CuAu-I-type NiMn, lattice parameters set to RuMn values | PBEsol+SOC | net magnetization 0.00 μB/atom
InGaS₂Se (Cm) | PBEsol | ΔH_f -0.57 eV atom⁻¹
Co₂Cu₂Al₃ (I4mm) | PET-OMat-S (machine-learned potential) | second-order elastic constant C44 112.6 GPa | Poisson's ratio (Voigt–Reuss–Hill average) 0.322 | longitudinal acoustic velocity (polycrystalline average) 5.937 km/s | polycrystalline transverse sound velocity 3.040 km/s | elastic Debye temperature θ_D 440.1 K
rutile GeO₂, uniaxial strain ε = +1% along [100] | PBEsol | frequency of the lowest Γ-point optical mode (negative values denote imaginary frequencies) 154.0 cm-1 | average electronic part of the relative permittivity 4.415 | direction-averaged n(0) 2.101 [lab value: unstrained GeO2 (P42/mnm): electronic permittivity = 4.4 (along c); unstrained GeO2 (tetragonal, rutile, P42/mnm): refractive index = 2.05]
RuGa (Immm) | HSE06 | density of states within about 0.2 eV of the Fermi energy 0.426 states/eV per atom | mean carrier speed at the Fermi energy 6.862 10⁵ m/s
monoclinic benzene (C₆H₆), biaxial ε_∥ = +3%, (001) plane | r²SCAN+D3(BJ)-ATM (remark: doubtful) | directional harmonic mean hole mass ⟨1/m_h*⟩⁻¹ 2.693 mₑ
C24H15F6O8SbS8 (P-1) | SevenNet-l3i5+D3(BJ) (machine-learned potential) | cell volume per atom 11.8 Å3/atom
MgSb₂O₆ (C2/m) | HSE06 | calculated direct gap E_g,dir 3.070 eV | median of the energy distribution of optical transitions 10.81 eV [lab value: MgSb2O6 (P42/mnm): optical gap = 4.3 eV (powder, optical)]
PbWO₃ (Cmmm) | r2SCAN | ΔH_f -1.66 eV atom⁻¹
Fe₆AlSn (P4/mmm) | PBEsol | net magnetization 1.47 μB/atom
Cu3Al5 (C2/m), at 8 GPa | optB86b-vdW | density of states within about 0.2 eV of the Fermi energy 0.316 states/eV per atom
TbCu₄Au (F4̄3m) | SevenNet-0 (machine-learned potential) | ΔH_f -0.34 eV atom⁻¹
HBr phase III, biaxial ε_∥ = -1.2%, (001) plane | rev-vdW-DF2 | effective mass of electrons 0.37 mₑ
antiperovskite Sc3InN (Pm-3m), +1% uniaxial strain along [001] | PBEsol | cell volume per atom 17.4 Å3/atom [lab value: unstrained Sc3InN (Pm-3m): volume = 17.60 Å³/atom (diffraction)]
Cs3SbBr6 (Fm-3m) | WC | calculated direct gap E_g,dir 2.771 eV
Cs₂AgCoCl₆ (P3̄m1) | TASK (remark: doubtful) | effective mass of electrons 2.99 mₑ
Ti₃Si (Fm3̄m) | LDA (VWN) (remark: doubtful: the smearing may have much effect on the result) | density of states within about 0.2 eV of the Fermi energy 1.722 states/eV per atom | spin polarization around the Fermi energy -4.61 % | largest on-site spin moment 0.160 μ_B
CaTiCl₅ (C2/c) | SevenNet-0 (machine-learned potential) | ΔH_f -1.97 eV atom⁻¹
Ba₄CuAuSb₂ (P4/mmm) | PBEsol (remark: doubtful: the gap is so narrow that the bands may be inverted) | directional harmonic mean hole mass ⟨1/m_h*⟩⁻¹ 0.130 mₑ
Ga4GeSb2Te (Fmm2), Fmm2 order | HSE06 | calculated energy gap 0.71 eV
ordered In₀.₅Ga₀.₅Te₀.₇₅S₀.₂₅ (Cmcm) | vdW-DF2 (remark: doubtful: it includes the strain energy of another functional's geometry) | E − E(Fmm2 ordering) -1.915 meV per atom
HfZn₇ (Fm3̄m) | rMS-RPBEl | density of states within about 0.2 eV of the Fermi energy 0.624 states/eV per atom
MoAu5 (P-62m), +1% biaxial strain in the (0001) plane | HSE06 (remark: doubtful: the run may have ended in a false, metastable or unconverged electronic or spin state) | net magnetization 0.22 μB/atom
AlB₂N₃ (P6̄m2) | r²SCAN+rVV10 | lattice parameter a 2.715 angstrom | length of lattice vector c 19.72 angstrom | volumetric mass density 2.392 g/cm3 | average nearest-neighbour interatomic distance 1.587 angstrom
TaAs₂ (C2/m), biaxial ε_∥ = +2%, (001) plane | PET-OMat-S+D3(BJ) (machine-learned potential) | strain-induced change in total energy 12.38 meV per atom | average in-plane stress (tensile positive) 5.240 GPa
C₈H₁₀P₂ (P2₁/c), P = 1 GPa | HSE06+BSE | E_b^exc of the direct-exciton ground state 1.869 eV
ordered PtSe₁.₇₅Te₀.₂₅ (P3m1) | HSE06+D3(BJ) | calculated energy gap 0.00 eV
PaAsTe (P4/nmm) | WC | density of states within about 0.2 eV of the Fermi energy 1.418 states/eV per atom
Hf₂Ni₂GaBi (P4̄m2) | GW (G0W0@HSE06) | calculated energy gap 0.72 eV
ordered RuMoSi₁.₅Ge₀.₅ (P4mm) | HSE06 | ΔH_f -0.32 eV atom⁻¹
Ni₃AuIn₂ (P6/mmm), biaxial ε_∥ = -1.6%, (0001) plane | PBEsol | cell volume per atom 16.0 Å3/atom
CdSiAs2 (Cm) | r2SCAN | density of states within about 0.4 eV of the Fermi energy 0.248 states/eV per atom